Calculated properties

compound	symmetry	system	method	remark	formation energy [eV/atom]	experiment
Heusler Ni2HfSn	-	-	HSEsol	-	-0.62	-
L12 ScAl3	Pm-3m	-	BLYP	-	-0.46	formation enthalpy = -174 kJ/mol (L12 ordered cubic, 300 K)
rock-salt ThN	Fm-3m	-	MS2	-	-1.58	formation enthalpy = -93.5 kcal/mol, or -2.03 eV/atom (single crystal, 298 K)
orthorhombic SrB4O7	Pmn21	-	rev-vdW-DF2	-	-2.77	formation enthalpy = -3332.6 kJ/mol (orthorhombic, 298 K)
CsCl-type CsBr	Pm-3m	-	HSEsol	-	-1.93	formation enthalpy = -395 kJ/mol (298 K)
rock-salt NaCl	Fm-3m	-	r²SCANh	-	-2.11	formation enthalpy = -411 kJ/mol, or -2.13 eV/atom (298 K, bomb calorimetry)
C11b Hf2Cu	-	-	BLYP	-	-0.18	-
LaOBr	P4/nmm	-	DFT-PBEsol	-	-3.04	-
LaNiO2	P4/mmm	-	vdW-DF-cx	-	-2.31	-
trirutile CoTa2O6	-	-	RPBE	-	-2.22	-
B1 LaP	-	-	vdW-DF2	-	-1.70	formation enthalpy = -72.2 kcal/mol (NaCl type)
K2Ca(CO3)2	R-3m	-	vdW-DF-cx	-	-2.12	-
cubic Pd2HfGa	Fm-3m	-	revPBE	-	-0.70	-
fluorite-type CoSi2	-	-	OFR2	-	-0.47	formation enthalpy = -24.6 kcal/mol (298 K)
1T-ZrS2	-	-	vdW-DF-cx	-	-1.62	formation enthalpy = -135.3 kcal/mol (298 K)
AlB2-type TaB2	-	-	r²SCAN+D4	-	-0.71	formation enthalpy = -209.2 kJ/mol, or -0.7227 eV/atom (hexagonal, 298 K)
monoclinic Zn2P2S6	C2/m	-	vdW-DF2	-	-0.42	-
hexagonal ReB2	P63/mmc	-	PET-MAD (a learned potential that was trained on r²SCAN), at its own relaxed structure and not DFT's	-	-0.48	-
Ti2GeC MAX phase	P63/mmc	-	BEEF-vdW	-	-0.78	-
monoclinic Pb2Nb2O3(SeO3)4	C2/c	-	rVV10	-	-1.59	-
LuAg2	I4/mmm	-	rVV10	-	-0.33	-
rhombohedral NaInSe2	R-3m	-	DFT-r2SCAN	-	-1.01	-
monoclinic Na7Co2O6	C2/c	-	r²SCAN+rVV10	-	-1.46	-
A-type Pr2O3	P-3m1	-	DFT-HSE06	-	-3.38	formation enthalpy = -1820 kJ/mol (A-type (hexagonal), 298.15 K)
A15 Nb3Sn	Pm-3n	-	revPBE+D3	-	-0.22	NbSn0.3333 (alloy, Pm-3n): formation enthalpy = -21.59 kJ/mol (298 K, Knudsen effusion mass spectrometry at high temperature)
monoclinic WO2	-	-	RPBE	-	-1.72	formation enthalpy = -589.5 kJ/mol (monoclinic, 298 K)
cubic HoPt3	Pm-3m	-	DFT-HSE06	-	-1.16	-
braunite (Mn7SiO12)	-	-	DFT (LDA)	-	-1.92	formation enthalpy = -4260 kJ/mol (braunite, 298.15 K)
B3 BeTe	-	-	r²SCAN+D3	-	-0.44	-
cubic UO2	-	structure optimized with r2SCAN+U	RPA	from α-U and O₂ molecules	-3.31	formation enthalpy = -1085 kJ/mol (cubic, 298 K)
AlB2-type NbB2	P6/mmm	-	vdW-DF-cx	-	-0.77	formation enthalpy = -60 kcal/mol (298 K)
orthorhombic LaAl	Cmcm	-	AM05	-	-0.40	-